{"compound": "ScAlPAs", "space_group": "Pmn21", "method": "PET-OMat-S (machine-learned potential)", "remark": "without LO-TO splitting", "highest zone-center phonon [cm⁻¹]": 392}
{"compound": "TaMn2", "space_group": "P63/mmc", "method": "PBE", "density of states within about 0.4 eV of the Fermi level [states/eV per atom]": 1.459}
{"compound": "zinc-blende AlP", "system": "+1.6% uniaxial strain along [110], other dimensions held", "method": "GFN1-xTB (tight binding)", "energy relative to the unstrained cell [meV/atom]": 2.050, "uniaxial stress, positive in tension [GPa]": 1.871}
{"compound": "AlIn2GaAs4", "space_group": "P-42m, tetragonal", "system": "+0.8% uniaxial strain along [001]", "method": "r2SCAN", "lowest optical phonon at the zone centre (negative if imaginary) [cm⁻¹]": 56.67}
{"compound": "Mg2ZnO3", "space_group": "P-3m1", "method": "revPBE+U+D4", "static dielectric constant": 9.9}
{"compound": "ThHg2", "space_group": "P63/mmc", "method": "r2SCAN", "lattice constant a [Å]": 4.857, "lattice constant c [Å]": 7.599, "density [g/cm³]": 13.55, "mean distance to the nearest neighbour [Å]": 2.993, "shortest distance from Hg to its first shell of neighbours [Å]": 2.883, "longest distance from Hg to its first shell of neighbours [Å]": 3.586, "experimental value": "a = 4.822, c = 7.438 Å (diffraction)"}
{"compound": "NbS2I2", "system": "sheet", "method": "PBEsol", "mean in-plane Young's modulus of the sheet [N/m]": 40.45}
{"compound": "KBiHf2O6", "space_group": "Amm2, orthorhombic", "system": "started as Cm", "method": "r2SCAN", "remark": "doubtful: it includes the strain energy of another functional's geometry", "energy relative to the Amm2 structure [meV/atom]": 0.02}
{"compound": "GaAl2Sb3", "space_group": "P3m1", "method": "PBEsol", "elastic constant C33 [GPa]": 103.6, "elastic constant C44 [GPa]": 26.11}
{"compound": "Y2InN3", "space_group": "C2/m", "method": "PET-OMat-S (machine-learned potential)", "shear modulus (Hill average) [GPa]": 80.41, "Young's modulus (Hill average) [GPa]": 203.8, "highest zone-centre vibration of the computed cell [cm⁻¹]": 539.9, "energy relative to the Immm order [meV/atom]": -4.093, "Poisson's ratio (Hill average)": 0.268, "longitudinal speed of sound in a polycrystal [km/s]": 6.235}
{"compound": "AlN", "space_group": "F-43m, cubic", "system": "at 3 GPa", "method": "GW (G₀W₀@PBEsol)", "calculated band gap [eV]": 4.77, "experimental value": "AlN (zincblende, F-43m) at ambient pressure: band gap 5.4 eV (298 K)"}
{"compound": "AuSn4", "space_group": "Ccce", "method": "PW91", "remark": "doubtful: it includes the strain energy of another functional's geometry", "formation energy [eV per atom]": -0.03, "experimental value": "AuSn4 (η, Aea2): formation enthalpy -38.7 kJ/mol (273 K)"}